Computed values

[HSE06@PBE] O6 Pd1 Sr4 (R3̄c): theoretical band gap E_g = 3.24 eV
[GGA-PBEsol] MoPt2Si3 (Pmc21), +2% uniaxial strain along [100]: theoretical band gap E_g = 0.00 eV
[r²SCAN] ordered Mg₀.₅Zn₀.₅O (P3m1): theoretical band gap E_g = 2.31 eV; vs experiment: Mg0.5Zn0.5O (alloy): band gap 4.5 eV (film, metastable solid solution)
[GGA-PBEsol] MnSiN2 (Pna21), +1.2% biaxial strain in the (001) plane: theoretical band gap E_g = 1.28 eV; vs experiment: unstrained MnSiN2 (Pna21): band gap 3.5 eV (powder, diffuse reflectance)
[PBE+D3] Sn3S5Se (Cm) (remark: doubtful: the k-points may have missed a band edge, or a crossing of bands): theoretical band gap E_g = 1.03 eV
[HSE06@PBE] cubic K₂SiF₆ (Fm3̄m): theoretical band gap E_g = 9.80 eV; vs experiment: optical gap 9.6 eV (powder, 7.3 K, exciton peak in synchrotron VUV luminescence excitation spectrum)
[HSE06@PBE] Ca3 N4 Sr1 Zn2 (Amm2), +1.5% (001) biaxial strain: theoretical band gap E_g = 1.77 eV
[GGA-PBEsol] Heusler MnNi2Ge (Fm-3m), at 10 GPa: theoretical band gap E_g = 0.00 eV
[HSE03] La2S3 (Pnma): theoretical band gap E_g = 1.39 eV; vs experiment: La2S3 (phase not stated): band gap 2.8 eV
[HSE06@PBE] Ba1 Hf2 O6 Sr1 (P4/mmm), +2% (100) biaxial strain: theoretical band gap E_g = 5.30 eV
[PBE0@PBE] baddeleyite (ZrO₂): theoretical band gap E_g = 6.31 eV; vs experiment: band gap 5.5 eV
[HSE06@PBE] paraelectric LiNbO₃: theoretical band gap E_g = 4.45 eV; vs experiment: LiNbO3 (R3c): optical gap 3.81 eV (powder, direct allowed Tauc fit, UV-Visible Tauc plot)
[HSE] Sb2 Sn1 Te4, sheet (remark: doubtful: the step to a band edge, which was taken from another method's bands, may not hold here): theoretical band gap E_g = 0.75 eV
[GGA-PBE] Zr2TiPtSi4 (Pm), +1% biaxial strain in the (100) plane: theoretical band gap E_g = 0.00 eV
[GGA-PBEsol] Ag1 O3 Sb1 (R3̄), at the lattice parameters of KSbO₃: theoretical band gap E_g = 0.21 eV; vs experiment: unstrained Ag1 O3 Sb1 (ilmenite, R-3): band gap 2.5 eV (ceramic, 300 K, spectroscopic ellipsometry)
[DFT-LDA] Pd1 Pt3 Si2 (Amm2), +2% (010) biaxial strain: theoretical band gap E_g = 0.00 eV
[PBE+D3(BJ)] rock-salt NaH, +1% (001) biaxial strain: theoretical band gap E_g = 3.89 eV
[mBJ] Sc3AlN4 (R-3m), +1.5% biaxial strain in the (10-10) plane: theoretical band gap E_g = 1.24 eV
[PBEsol+D3] ordered Ge₀.₂₅Si₀.₇₅O₂ (C2), -2.4% (100) biaxial strain, out-of-plane dimension fixed: theoretical band gap E_g = 4.82 eV
[DFT-LDA] ordered CdSe₀.₂₅Te₀.₇₅ (I4̄2m): theoretical band gap E_g = 0.31 eV
[GGA-PBE] Mo1 Se8 Ti1 W2 (Pmm2), +2% (010) biaxial strain: theoretical band gap E_g = 0.00 eV
[HSE] Ba1 O3 Ti1 (Amm2), -0.75% (010) biaxial strain: theoretical band gap E_g = 3.42 eV; vs experiment: unstrained Ba1 O3 Ti1 (tetragonal, P4mm): band gap 3.3 eV
[PBE+D3] ordered Sn₀.₂₅Ge₀.₇₅O₂ (Cmmm), -2.4% [010] uniaxial strain: theoretical band gap E_g = 1.34 eV
[HSE] ordered Hf₀.₂₅Zr₀.₇₅O₂ (P4̄m2), -2.4% (001) biaxial strain: theoretical band gap E_g = 5.97 eV
[HSE] Ba1 Hf1 O6 Sr1 Ti1 (P4/nmm), -2.25% (001) biaxial strain: theoretical band gap E_g = 3.36 eV
[GW (G0W0 from PBE)] Ni1 Pt1 Sn2 Zr2 (R3m), -1.5% [11̄00] uniaxial strain: theoretical band gap E_g = 0.86 eV
[GGA-PBEsol] Cu3 Rh1 (Cmme): theoretical band gap E_g = 0.00 eV
[HSE06@PBE] Ba1 Cd1 F1 Sb1 (P4/nmm), at the lattice parameters of BaCdAsF: theoretical band gap E_g = 0.93 eV
[HSE] NaCl-type CdS: theoretical band gap E_g = 1.24 eV; vs experiment: CdS (phase not stated): band gap 2.4 eV (bulk crystal)
[LAK] spinel Lu₂CdS₄: theoretical band gap E_g = 2.02 eV; vs experiment: band gap 2.5 eV (powder, 300 K, optical)
[r²SCAN] Sc2AgGeN4 (P-6m2): theoretical band gap E_g = 0.00 eV
[rev-vdW-DF2] ordered SnSe₀.₅Te₀.₅ (Amm2), +1.5% (001) biaxial strain: theoretical band gap E_g = 0.35 eV